Simulation summary

Ni12P7Yb2 in P-6, #174 by revPBE+D3 → a-axis lattice constant 8.911 Å, lattice parameter c 3.565 Å; vs experiment: a = 9.051, c = 3.658 Å (diffraction)
Bi6Cu3IS10 in Pnma, #62 by HSEsol → a-axis lattice constant 17.303 Å, unit cell dimension b 3.959 Å, lattice parameter c 27.127 Å; vs experiment: a = 17.476, b = 4.008, c = 27.391 Å (296 K, diffraction, on the paper's own axes)